monoclinic NaS2Sb, single point on the r2SCAN geometry by G₀W₀@r²SCAN, plus r²SCAN's shift by spin-orbit coupling -> computed smallest direct band-gap energy Eg,dir 1.90 eV; vs lab value: NaS2Sb (alloy, Fm-3m): smallest direct gap = 2.0 eV (film, optical absorption)
Li3N (P6/mmm) by hybrid DFT (HSE06) -> computed smallest direct band-gap energy Eg,dir 2.27 eV
xenotime O4PY (I4_1/amd) by hybrid DFT (HSE06) -> computed smallest direct band-gap energy Eg,dir 8.05 eV; vs lab value: optical gap = 8.55 eV (powder, 7 K, exciton peak in VUV luminescence excitation spectrum)
Tl2Te3 (Cc) by vdW-DF-cx -> computed smallest direct band-gap energy Eg,dir 0.58 eV; vs lab value: Tl2Te3 (C2/c): band gap = 0.7 eV
KYbW2O8 (C2/c) by r²SCAN0 -> computed smallest direct band-gap energy Eg,dir 6.30 eV
LuPrSe3 (Cmcm) by optB86b-vdW (remark: 4f levels left out) -> computed smallest direct band-gap energy Eg,dir 0.85 eV
ferruccite (NaBF4) (Cmcm) by DFT (PBEsol) -> computed smallest direct band-gap energy Eg,dir 8.19 eV
NaO4V2 (C2/c) by DFT (r2SCAN) -> computed smallest direct band-gap energy Eg,dir 0.28 eV
BiKSe2 (R-3m) by HSEsol -> computed smallest direct band-gap energy Eg,dir 2.07 eV; vs lab value: BiKSe2 (alloy, Fm-3m): band gap = 0.84 eV (diffuse reflectance)
defect chalcopyrite Ga2HgS4, single point on the r2SCAN geometry by hybrid DFT (HSE06) -> computed smallest direct band-gap energy Eg,dir 2.66 eV; vs lab value: smallest direct gap = 2.84 eV (thiogallate, 300 K, optical)
Cl3Sc (R-3) by LAK -> computed smallest direct band-gap energy Eg,dir 4.40 eV
B11Ba4FO20 (Cmc2_1) by HSEsol -> computed smallest direct band-gap energy Eg,dir 6.70 eV
HgSO4 (Pmn21) by r²SCAN0 -> computed smallest direct band-gap energy Eg,dir 4.99 eV
Pb3O4 (P42/mbc), on the r2SCAN structure by QSGW with the vertex -> computed smallest direct band-gap energy Eg,dir 3.02 eV
tetragonal PtS, single point on the r2SCAN geometry by G₀W₀@r²SCAN -> computed smallest direct band-gap energy Eg,dir 1.46 eV; vs lab value: optical gap = 0.8 eV (300 K, direct)
LuN (Fm-3m) by DFT (r2SCAN) -> computed smallest direct band-gap energy Eg,dir 0.94 eV; vs lab value: smallest direct gap = 1.6 eV (optical interband edge)
Bi4CsTe6 (C2/m) by r²SCAN+rVV10 -> computed smallest direct band-gap energy Eg,dir 0.56 eV; vs lab value: band gap = 0.1 eV (approximate value)
chalcopyrite As2CdSn (I-42d), single point on the HSE06 geometry by QSGW -> computed smallest direct band-gap energy Eg,dir 0.27 eV; vs lab value: band gap = 0.26 eV
Ba2GaSe4 (P2_1/c), r2SCAN+rVV10 optimized structure by G₀W₀@HSE06 -> computed smallest direct band-gap energy Eg,dir 2.71 eV; vs lab value: band gap = 1.63 eV (UV/vis/NIR diffuse reflectance)
GeLi2PbS4 (I-42m), single point on the r2SCAN geometry by HSE06 with spin-orbit coupling -> computed smallest direct band-gap energy Eg,dir 2.19 eV
Na2ZnGe2Se6 (I4/mcm), on the r2SCAN+rVV10 structure by QSGW -> computed smallest direct band-gap energy Eg,dir 3.52 eV
B20 GeRu (P2_13) by hybrid DFT (HSE06) -> computed smallest direct band-gap energy Eg,dir 0.70 eV; vs lab value: band gap = 0.15 eV (B20 cubic, ceramic, electrical resistivity)
CuNb2Se12Tl3 (P2_1/c), r2SCAN+rVV10 optimized structure by B3LYP (remark: it relaxed far from the starting structure) -> computed smallest direct band-gap energy Eg,dir 2.10 eV
H2O2Sr (Pnma) by PBE0 -> computed smallest direct band-gap energy Eg,dir 6.75 eV